First-principles data

## Rb3TeO3F3 (R3)
r2SCAN results
remark: doubtful: two programs disagree under PBEsol
length of lattice vector c: 15.55 Å

## CO2 (P4_2/mnm)
r2SCAN+D3(BJ) results
length of lattice vector c: 4.617 Å
crystallographic density Dx: 1.743 g/cm³
⟨dNN⟩: 1.160 Å
experimental value: CO2 (cubic, Pa-3): density = 1.56 g/cm³ (194 K)

## Pb2NiO3F (P4/nmm)
r2SCAN results
remark: doubtful: two programs disagree under PBEsol
length of lattice vector c: 13.21 Å

## brannerite-type ZnV2O6 (C2/m), +2% uniaxial strain along [001]
r2SCAN results
remark: doubtful
length of lattice vector c: 6.704 Å
experimental value: ZnV2O6 (monoclinic ambient phase, C2/m): a = 9.265, b = 3.524, c = 6.589 Å (300 K, powder XRD, on the paper's own axes)

## HfZrB4 (P6/mmm), -2% biaxial strain in the (10-10) plane
r2SCAN results
length of lattice vector c: 6.893 Å
crystallographic density Dx: 8.888 g/cm³
⟨dNN⟩: 2.025 Å
smallest first-neighbour distance of boron: 1.793 Å
distance from boron to the furthest atom in its first coordination sphere: 1.836 Å
out-of-plane strain ε⊥ for the (10-10) orientation: 0.643 %

## Mg4Zn4S7Se (P3m1), biaxial ε∥ = +1.5%, (10-10) plane
HSE06 results
length of lattice vector c: 26.22 Å
crystallographic density Dx: 3.113 g/cm³
⟨dNN⟩: 2.400 Å
smallest first-neighbour distance of selenium: 2.509 Å
distance from selenium to the furthest atom in its first coordination sphere: 2.597 Å
out-of-plane strain ε⊥ for the (10-10) orientation: -1.307 %

## HfMn3Ga8 (P3m1)
r2SCAN results
length of lattice vector c: 8.243 Å
crystallographic density Dx: 7.694 g/cm³
⟨dNN⟩: 2.664 Å
smallest first-neighbour distance of manganese: 2.938 Å

## Ni2AgSn4 (R-3m)
r2SCAN results
remark: doubtful: two programs disagree under PBEsol
length of lattice vector c: 26.76 Å

## Pb3Mg2S5 (I4/mmm)
HSE06 results
remark: doubtful: two programs disagree under PBEsol
length of lattice vector c: 28.13 Å

## BaPdF5 (Immm)
r2SCAN results
remark: doubtful
length of lattice vector c: 8.933 Å
average distance from the Ba site to its 6 nearest neighbors: 2.577 Å

## Ag2MoBr6 (R-3), under uniaxial strain of +1% in the [11-20] direction
r2SCAN+rVV10 results
length of lattice vector c: 17.79 Å
crystallographic density Dx: 5.401 g/cm³
⟨dNN⟩: 2.622 Å
smallest first-neighbour distance of silver: 2.803 Å
distance from silver to the furthest atom in its first coordination sphere: 2.877 Å
avg. transverse strain εT: -0.374 %

## SeS (P1)
HSE06+D3 results
length of lattice vector c: 9.234 Å
crystallographic density Dx: 3.180 g/cm³
⟨dNN⟩: 2.145 Å
smallest first-neighbour distance of sulfur: 2.032 Å
distance from sulfur to the furthest atom in its first coordination sphere: 2.207 Å
experimental value: SeS (phase not stated): density = 3.29 g/cm³